Benchmark for ThFe2Ge2 (I4/mmm)

### Lattice constant c
| source | value | notes |
|---|---|---|
| GGA-PBEsol | 9.737 Å | calculated |
| r²SCAN | 9.763 Å | calculated |
| measured | 10.222 Å | X-ray powder diffraction |
| measured | 10.166 Å | ThCr2Si2 type, powder, X-ray diffraction |

### Lattice constant a
| source | value | notes |
|---|---|---|
| r²SCAN | 4.114 Å | calculated |
| GGA-PBEsol | 4.074 Å | calculated |
| measured | 4.098 Å | X-ray powder diffraction |